Computed values

crystal; symmetry; system; method; remark; result; experiment
Mg2Cd3STe4; Cm; -; DFT-PBE; -; "a-axis length 15.06 angstrom; lattice parameter b 4.539 angstrom; c-axis lattice parameter 11.13 angstrom; crystallographic density D_x 4.675 g/cm³; average nearest-neighbour interatomic distance 2.718 angstrom; angle between the a and c axes of the conventional cell 119.9 degrees"; -
InSb (indium antimonide); -; -; DFT-r2SCAN; -; melting point 946.2 K; melting point 796 K
corundum-type indium oxide; R-3c; -; DFT-r2SCAN; doubtful: it includes the strain energy of another functional's geometry; heat of formation -1.82 eV per atom; formation enthalpy -925.92 kJ/mol, or -1.9193 eV/atom (α, 298 K)
TiSTe; P3m1; -; PBE+D3(BJ); -; mean atomic volume 21.9 Å^3/atom; -
GeSi2N4; P2_1/m; [010], [100] shear strain component = +1.5%; GFN1-xTB (tight binding); -; calculated direct band gap 3.880 eV; -
ordered Sn0.3Ge0.3Si0.4; Imm2; -; DFT (LDA); doubtful; density of electronic states g(E) within roughly 0.2 eV on either side of the Fermi level 0.059 states/eV per atom; -
NiPdPt2Co4O8; C2/m; -; DFT-PBE; -; "density of electronic states g(E) within roughly 0.4 eV on either side of the Fermi level 0.368 states/eV per atom; spin polarization near the Fermi level -1.59 %"; -
ZnGeN2; R-3m; -; DFT-PBEsol; -; "Hill shear modulus 109.1 GPa; Hill Young's modulus E_H 281.1 GPa; C11 459.4 GPa; C12 127.8 GPa; C13 98.96 GPa"; -
NbZr3Si4; Pmmm; -; DFT-PBE; -; mean atomic volume 17.6 Å^3/atom; -
MgZn2O3; P3m1; P = 16 GPa; DFT-PBEsol; -; "a-axis length 3.130 angstrom; c-axis lattice parameter 7.599 angstrom; crystallographic density D_x 5.231 g/cm³; average nearest-neighbour interatomic distance 1.908 angstrom"; -
BN (boron nitride); -; sheet, uniaxial Δa/a_0 = -1.2%, with a the shortest lattice vector; Tersoff (force field); -; "strain energy per atom 3.059 meV per atom; uniaxial stress (tension positive) -3.022 N/m"; -
NiCO3 (nickel carbonate); R-3c; -; DFT-PBEsol; not the ground state; maximum site-projected spin moment 1.590 Bohr magnetons; ordered moment 1.9 μB (for Ni, at 4.5 K, by neutron diffraction, on a powder)